Simulation summary

We ran MACE-MPA-0+D3(BJ) (machine-learned potential) on trigonal Al4Te2SeS in P3m1 (2 GPa) and found that its volume per atom is 24.9 A^3/atom. When monoclinic In5GaNAs5 in Cm (-1.5% uniaxial deformation along [001]) is calculated with PET-OMat-S (machine-learned potential), the volume per atom is 25.8 A^3/atom. When PbCd3S4 in R3m is calculated with PBEsol, the volume per atom is 26.9 A^3/atom. When monoclinic TaVO5 in P21/m (biaxial ε_∥ = +1.5%, (010) plane) is calculated with PBEsol, the volume per atom is 13.1 A^3/atom. In experiments on unstrained TaVO5 (Pnma), the volume is 16.19 Å³/atom (diffraction). We ran PET-MAD-S 1.6 (machine-learned potential) on hexagonal ordered Sn0.5Si0.5C in P63mc (P3m1 configuration, 50% heteroatomic pairs) and found that its volume per atom is 13.2 A^3/atom. We ran PBEsol on monoclinic HfZr2SiO8 in P2/m and found that its volume per atom is 11.4 A^3/atom. We ran Stillinger-Weber (force field) on monoclinic Cd3SSe2 in Cm and found that its volume per atom is 26.7 A^3/atom. We ran r²SCAN+rVV10 on monoclinic MoCrO6 in Pm and found that its volume per atom is 14.2 A^3/atom. We ran PET-OMAD-S (machine-learned potential) on wurtzite GaP (+0.5% uniaxial deformation along [1-100]) and found that its volume per atom is 20.2 A^3/atom. In the lab, unstrained GaP (F-43m) shows a volume of 20.24 Å³/atom (diffraction). When rhombohedral Ti5Nb2C3N4 in R3m (16 GPa) is calculated with PBE, the volume per atom is 9.7 A^3/atom. When SrPbTi2O6 in I4mm (-0.75% uniaxial strain along [100]) is calculated with PET-MAD-S 1.6+D3(BJ) (machine-learned potential), the volume per atom is 12.1 A^3/atom. When trigonal Ga2AlSb3 in P3m1 (biaxial ε_∥ = +0.8%, (0001) plane) is calculated with PBE, the volume per atom is 30.5 A^3/atom.